Benchmark for NdFe3(BO3)4 (R32)

Highest zone-center phonon (calculated without LO-TO splitting): measured: 1302 cm⁻¹ (powder, IR absorption in KBr) | calculated: r2SCAN+U 1305 cm⁻¹
Volume: measured: 10.07 Å³/atom (diffraction) | calculated: r2SCAN+U 10.2 Å³/atom